Simulation summary

Compound, Symmetry, System, Functional, Remark, Result, lab value
Mg3ZnO4, Pm, -, GGA-PBEsol, -, formation energy referenced to the R3m phases of ZnO and MgO -7.527 meV/atom, -
SnIn2CuAu2, P-4m2, "Pb_In center (4-fold site), substitution level 1/8", HSE, doubtful: it includes the strain energy of another functional's geometry, ΔE_sub 0.46 eV, -
HoLiSe2, R-3m, -, GGA-PBEsol, -, mean atomic volume 22.0 A^3/atom, -
Ga2Fe6B, P31m, "Ge_Ga center, substitution level 1/6", GGA-PBEsol, -, density of states within about 0.4 eV of the Fermi energy 0.735 states/eV per atom; DOS spin polarization near EF -30.00 %; total magnetic moment per cell 37.17 μB; max. atomic spin moment ms 2.304 μB, -
M-yttrium orthotantalate, -, "Cd_Ta center, substitution level 1/4", MS1, -, computed largest gap near EF 3.276 eV; computed energy separation between the highest filled and lowest empty states 0.107 eV, undoped YTaO4 (C2/c): band gap 5.0 eV (transmittance)
RhPdBaGe2, I-4m2, "neutral H_i center, 25-atom simulation cell, with respect to the elemental phases", PET-OMAD-S (machine-learned potential), doubtful: it relaxed to a cell whose proportions differ from the given one's by over 8%, formation energy 0.14 eV, -
BaLaAl2Ge2, P-3m1, -, GGA-PBEsol, -, K0 61 GPa, -
chalcopyrite BeGeAs2, -, -, GGA-PBEsol, -, mean atomic volume 19.7 A^3/atom, -
AlPt4Sc2Si3, P-4m2, "In_Si center (8-fold site), substitution level 1/12", r²SCAN, -, lattice constant a 3.943 Å; c-axis length 10.68 Å; mean dopant-site bond length (CN = 8) 2.757 Å; per-atom volume change ΔV/V0 1.391 %, -
rhombohedral bismuth iron oxide, R3c, "Be_Fe center, substitution level 1/8", r²SCAN, -, total magnetic moment per cell 4 μB; max. atomic spin moment ms 3.865 μB, -
ordered WGe0.5Si1.5, P2_1/m, "Sb_Ge center, substitution level 1/4", r²SCAN, -, lattice constant a 4.598 Å; length of lattice vector b 4.612 Å; c-axis length 7.997 Å; mean dopant-site bond length (CN = 10) 2.728 Å; per-atom volume change ΔV/V0 2.263 %, -
CuPdBaSb2, P4/nmm, "neutral Cu_Sb center (5-fold site), 30-atom simulation cell, with respect to the elemental phases", LDA, doubtful: it includes the strain energy of another functional's geometry, formation energy 2.70 eV, -
Ca3YZr2N6, C2/m, "(010) surface, 15.1 Å film", MVS, -, workfunction 3.86 eV, -
AlScCu2S2Se2, C2, -, r²SCAN, doubtful, me* 0.84 m_e, -
Pt2V3Ti3, R32, -, r²SCAN, -, density ρ 9.709 g cm⁻³; mean distance to the closest neighbouring atom 2.517 Å; lattice constant a 6.925 Å; c-axis length 8.482 Å; Ti–neighbour distance averaged over the 14 closest atoms 2.847 Å; V–neighbour distance averaged over the 14 closest atoms 2.844 Å, -
NiAg11Sn4, Pmm2, "Bi substituting for Sn (site 1 of 4), 1 in 8", SOGGA, -, density of states within about 0.4 eV of the Fermi energy 0.333 states/eV per atom, -